Calculated properties

Compound, Space group, Case, experiment, Method, Remark, Calculated smallest direct gap [eV]
tungsten diselenide, -, two-dimensional crystal, -, HSE06@PBE, -, 2.004
Ge4Si3Sn, Amm2, biaxially strained by -1.2% in the (010) plane, -, HSE, -, 0.481
cubic LaAlO3, Pm-3m, +1.5% biaxial strain in the (111) plane, "unstrained LaAlO3 (R-3c): band gap = 5.6 eV (single crystal, optical measurement)", GW (G₀W₀@PBE), -, 4.762
IMgS2Sc, I-4m2, -, -, GW (G₀W₀@PBE), -, 3.983
GeMg4O8Si, P3m1, -1.6% [0001] uniaxial strain, -, r²SCAN, -, 4.852
AlBi2O6Sc, P4/mmm, -, -, GGA-PBEsol, -, 1.009
CuAu-I AlAs2Ga, -, -, -, HSE, -, 2.094
KNa4AgSb2, R-3m, -, -, r²SCAN, -, 1.405
GeO2Pb, P4mm, -, -, PBE0@PBE, -, 3.292
AgP2YZn, P3m1, -, -, HSE06@PBE, -, 1.477
Ge3Si, P-6m2, -, -, GGA-PBE, -, 0.197
boron subphosphide, R-3m, -, -, r²SCAN, -, 2.736
cubic rubidium lead iodide, Pm-3m, -, -, GGA-PBE, -, 1.413
ScIn2N3, Cmc21, -1% uniaxial strain along [001], -, HSE, -, 2.680
Ag2BaSe2, I4/mmm, -, -, GGA-PBEsol, -, 0.736
AlN5Sc4, R-3m, biaxially strained by +2% in the (0001) plane, -, r²SCAN, -, 1.782
A-lanthanum oxide, -, +1% [1-100] uniaxial strain, "La2O3 (C-form, Ia-3): optical gap = 5.6 eV (film, onset of strong absorption, UV absorption edge)", PBE+D3, -, 3.990
S3Se5Sn3Ti, Pm, -, -, HSE, doubtful: the gap is so narrow that the bands may be crossed or inverted, 0.656
AgGeLa3S7, P63, biaxially strained by +2% in the (0001) plane, "unstrained AgGeLa3S7 (hexagonal, P63): band gap = 2.5 eV", r²SCAN, -, 2.416
Ge6Se5Te, Cm, -, -, GGA-PBEsol, -, 0.327
Li2TaNbO6, C2, +2% uniaxial strain along [010], -, GW (G₀W₀@PBEsol), -, 5.717
MgO2Zn, P4/mmm, -1.6% [110] uniaxial strain, "MgO2Zn (alloy, P63mc): band gap = 4.5 eV (film)", GW (G₀W₀@PBE), -, 4.071
zinc-blende HgSe, F-43m, -, band gap = 0.0 eV (zero-gap material), PBE0, -, 0.530
wurtzite indium antimonide, P63mc, -, "InSb (sphalerite, F-43m): band gap = 0.17 eV (300 K, direct)", B3LYP, "doubtful: the run may have ended in a false, metastable or unconverged electronic or spin state", 0.482
Ge5Si3, P3m1, -2.4% [0001] uniaxial strain, -, GFN1-xTB (tight binding), doubtful: the gap is so narrow that the bands may be crossed or inverted, 0.083
HfO6Sr2Zr, Amm2, space group Cm before optimization, -, r²SCAN, -, 4.497
CdSe4Zn3, P3m1, -, "CdSe4Zn3 (alloy, F-43m): band gap = 2.46 eV (film, 15 K, photoluminescence)", HSE, -, 2.022
In3GaTe2Se2, P3m1, +1.6% biaxial strain in the (0001) plane, -, PBE+D3(BJ), doubtful: the gap is so narrow that the bands may be crossed or inverted, 0.180
gamma-Si3N4, Fd-3m, -, "band gap = 4.8 eV (cubic spinel, powder, soft X-ray absorption and emission spectroscopy)", PBE0@PBE, -, 5.378
Bi2ITe, R-3m, biaxially strained by -2.4% in the (0001) plane, -, HSE06+D3(BJ), "doubtful: the step to a band edge, which was taken from another method's bands, may not hold here", 0.303
BeZn3S4, P3m1, -, -, GGA-PBEsol, -, 2.574
WMoO6, P21/m, "+3% biaxial strain in the (001) plane, other dimensions held", -, HSE06@PBE, -, 1.709